Calculated properties

When gold incorporated on the yttrium sublattice (Au_{Y}) (site 4 of 4) in Y4Ba3O9 (space group R3) (25% Au substitution) is calculated with GGA-PBEsol, the calculated widest gap near the Fermi level is 1.125 eV and the calculated gap between filled and empty levels is 0.479 eV. Experimentally, undoped Y4Ba3O9 (R3) has a band gap of 5.59 eV (powder, diffuse reflectance). We ran r²SCAN on La2Fe2Al2C (space group C2/m) and found that its shortest distance between two atoms is 1.766 Å.